Computed values

GGA-PBEsol predicts that InY$_{2}$AlN$_{4}$ (P3m1) (biaxial ε$_{∥}$ = -0.5%, (0001) plane) has a hole effective mass (harmonic mean over directions) of 0.437 m₀, a strain energy E$_{s}$ of 0.411 meV atom⁻¹ and an average in-plane normal stress (+ tensile, − compressive) of -0.784 GPa.
DFT-LDA gives NaIO2Cl2 (Cmcm) (remark: doubtful) a hole effective mass (harmonic mean over directions) of 2.522 m₀.
GGA-PBEsol gives SiO2 (Ima2) (+1.6% biaxial strain in the (001) plane) (remark: doubtful) a hole effective mass (harmonic mean over directions) of 5.385 m₀.
GGA-PBEsol gives hafnium zirconate (Pc) ((001)-plane biaxial strain: +1.6%, cell clamped out of plane) a hole effective mass (harmonic mean over directions) of 1.714 m₀, a strain energy E$_{s}$ of 8.659 meV atom⁻¹ and an average in-plane normal stress (+ tensile, − compressive) of 8.142 GPa.
GGA-PBEsol predicts that Mg3ScGaO6 (R3m) has a hole effective mass (harmonic mean over directions) of 1.206 m₀.
GGA-PBE predicts that Zn$_{4}$Se$_{3}$Te (Cm) has a hole effective mass (harmonic mean over directions) of 0.206 m₀.
GGA-PBEsol gives MgNi2O3 (P-3m1) (remark: doubtful: the gap is so narrow that the bands may be inverted) a hole effective mass (harmonic mean over directions) of 1.389 m₀.
PBE+D3(BJ) gives 2H-tungsten(IV) selenide (P6$_{3}$/mmc) (uniaxial strain ε = +1% along [1$\bar{1}$00]) a hole effective mass (harmonic mean over directions) of 0.811 m₀, a strain energy E$_{s}$ of 1.127 meV atom⁻¹ and a uniaxial stress (tension positive) of 1.868 GPa. Experiment gives WSe2 (2H (Bernal-stacked) bilayer, P63/mmc) a hole mass of 0.38 m_e (few layers, 2 layers, scanning SET compressibility).
r²SCAN predicts that diberyllium carbide (Fm$\bar{3}$m) (uniaxial strain ε = -2.25% along [111]) has a hole effective mass (harmonic mean over directions) of 0.296 m₀, a strain energy E$_{s}$ of 5.385 meV atom⁻¹ and a uniaxial stress (tension positive) of -11.73 GPa.
mBJ gives Li$_{2}$TaNbO$_{6}$ (Fm$\bar{3}$m) (remark: doubtful) a hole effective mass (harmonic mean over directions) of 1.841 m₀.
GGA-PBEsol predicts that a sheet of MoW$_{3}$O$_{8}$ has a hole effective mass (harmonic mean over directions) of 0.735 m₀.
GGA-PBEsol predicts that Sn$_{2}$GeSi$_{5}$ (Cmm2) (remark: doubtful: the gap is so narrow that the bands may be inverted) has a hole effective mass (harmonic mean over directions) of 0.153 m₀.
r²SCAN gives AlBN$_{2}$ (P3m1) (pressure: 20 GPa) a hole effective mass (harmonic mean over directions) of 0.960 m₀.
GGA-PBEsol predicts that Ag$_{2}$HfMoO$_{6}$ (R$\bar{3}$) has a hole effective mass (harmonic mean over directions) of 1.664 m₀.
GGA-PBE predicts that CsLi$_{3}$S$_{2}$ (P$\bar{3}$m1) (biaxial ε$_{∥}$ = -2%, (0001) plane) has a hole effective mass (harmonic mean over directions) of 2.507 m₀.
DFT-LDA gives a sheet of germanium(II) telluride a hole effective mass (harmonic mean over directions) of 0.086 m₀ and a mean in-plane stiffness (2D Young's modulus) of 52.29 N/m.
LAK predicts that Ca$_{2}$InTaO$_{6}$ (I4/m) (remark: doubtful) has a hole effective mass (harmonic mean over directions) of 5.121 m₀.
r2SCAN+D3(BJ) predicts that Ga4AlNAs4 (I-4m2) has a hole effective mass (harmonic mean over directions) of 0.156 m₀.
GFN1-xTB (tight binding) predicts that TiSi$_{3}$C$_{4}$ (P3m1) (uniaxial [11$\bar{2}$0] strain of -4.5%, laterally clamped) has a hole effective mass (harmonic mean over directions) of 1.278 m₀, a strain energy E$_{s}$ of 27.30 meV atom⁻¹ and a uniaxial stress (tension positive) of -17.71 GPa.
WC predicts that LiCaSb (P4/nmm) has a hole effective mass (harmonic mean over directions) of 0.257 m₀, a Hill shear modulus of 28.78 GPa, a Hill-averaged Young's modulus of 69.31 GPa, an elastic tensor component C$_{11}$ of 88.27 GPa and an elastic tensor component C$_{12}$ of 13.62 GPa.
PW91 predicts that Mg$_{6}$ZnSe$_{7}$ (R$\bar{3}$m) has a hole effective mass (harmonic mean over directions) of 0.676 m₀.
GGA-PBE predicts that Na$_{2}$H$_{2}$OSe (Pm) (pressure: 8 GPa) has a hole effective mass (harmonic mean over directions) of 0.732 m₀.
GGA-PBEsol predicts that Sr2AlTaO6 (P4/mmm) (-2% biaxial strain in the (001) plane) (remark: doubtful) has a hole effective mass (harmonic mean over directions) of 1.186 m₀.
DFT-LDA predicts that AlGa$_{3}$AsP$_{3}$ (R3m) has a hole effective mass (harmonic mean over directions) of 0.205 m₀.